Crystal; Space group; System; Functional; Remark; Result; experimental value
magnesium cadmium telluride (Mg5CdTe6); Pm, #6; -; hybrid DFT (HSE06); -; "density 4.066 g/cm³; mean distance to the nearest neighbour 2.801 Å; lattice constant a 7.940 Å; lattice constant b 4.589 Å; lattice constant c 11.51 Å; β of the conventional cell 103.3 °"; -
Sn7Ge3PbSi; P3m1, #156; at 4.5 GPa; DFT (r2SCAN); without LO-TO splitting; highest zone-center phonon 340 cm⁻¹; -
Mn3Si (trimanganese silicide); Fm-3m, #225; -1.2% uniaxial strain along [001]; AM05; -; volume 10.6 Å³ per atom; unstrained Mn3Si (Fm-3m): volume = 11.71 Å³/atom (diffraction)
Sc-Zr-Rh-Cu compound ScZrRhCu; F-43m, #216; +2.25% biaxial strain in the (001) plane, other dimensions held; BLYP; -; "density of states within about 0.2 eV of the Fermi level 0.809 states/eV per atom; mean Fermi velocity 3.632 10⁵ m/s"; -
ordered TiS1.25Se0.75; Pm, #6; -; rVV10; -; lowest optical phonon at the zone centre (negative if imaginary) -76.10 cm⁻¹; -
hafnium titanium carbide (Hf2TiC3); I4/mmm, #139; -; DFT (PBEsol); -; formation energy -0.93 eV per atom; -
InAlBP3; Cm; on the lattice of InAlBAs3; DFT (PBEsol); -; computed band gap 0.60 eV; -
Ru-Pt compound RuPt; P4/mmm, #123; +4.5% shear strain between [100] and [001]; vdW-DF-cx; -; "density of states within about 0.2 eV of the Fermi level 1.415 states/eV per atom; mean Fermi velocity 4.762 10⁵ m/s; energy relative to the unstrained cell 19.26 meV/atom; shear stress 9.568 GPa"; -
ordered Ge0.5Si0.5C; P-4m2, #115; at 4 GPa; PET-OMAD-S (machine-learned potential); -; "mean lattice thermal conductivity at 300 K 225.3 W/(m K); lattice thermal conductivity across the c axis at 300 K 239.6 W/(m K); lattice thermal conductivity along the c axis at 300 K 196.7 W/(m K); mean lattice thermal conductivity at 300 K with a single isotope of each element 383.7 W/(m K)"; -
ordered In0.5Ga0.25Al0.25Se; C2, #5; +4.5% biaxial strain in the (001) plane; DFT (r2SCAN); -; "lattice constant a 10.35 Å; lattice constant b 9.053 Å"; -
TiIrFeGe; I-4m2; -; AM05; -; "density of states within about 0.2 eV of the Fermi level 0.429 states/eV per atom; mean Fermi velocity 4.029 10⁵ m/s"; -
vanadium niobium antimonide (V2NbSb); Ama2, #40; -; LAK; doubtful: it includes the strain energy of another functional's geometry; formation energy -0.20 eV per atom; -